First-principles data

## Ba4PtGa2 (P-3m1, trigonal), wavelength: 633, thickness: 10
r2SCAN, from the optical spectrum results
plasma energy of the free electrons: 1.99 eV

## Na2ThF6 (P321)
r2SCAN results
electronic permittivity: 2.29
lowest optical vibration: 52 cm⁻¹
highest vibration at Γ, with the longitudinal shift: 475 cm⁻¹
frequency of Na in step with its own copies: 189 cm⁻¹

## Ca3Zn2As2H4 (I4/mmm)
r2SCAN results
density: 3.83 g/cm³
energy above competing phases: 56 meV/atom
cohesive energy: 2.93 eV/atom

## Zr2Rh (I4/mcm, tetragonal)
r2SCAN+rVV10 results
density: 8.03 g/cm³
energy above competing phases: 12 meV/atom
cohesive energy: 6.50 eV/atom
states at Fermi level: 1.36 per eV per atom

## ZrO2 (zirconia) (P-43m, cubic)
r2SCAN results
volume: 11 Å³/atom
measured: ZrO2 (P21/c): volume 11.74 Å³/atom (diffraction)

## KPHF5 (P4/nmm)
HSE06 results
theoretical least direct gap: 9.18 eV

## Au2O(SeO3)2 (Pba2, orthorhombic)
r2SCAN+rVV10 results
volume: 14 Å³/atom
measured: volume 14.18 Å³/atom (diffraction)

## LaAg2In (Fm-3m), compare: mixture
LDA results
volume in LDA: 21.70 Å³ per atom
formation energy in LDA: -0.376 eV per atom
measured: volume 22.90 Å³/atom (diffraction)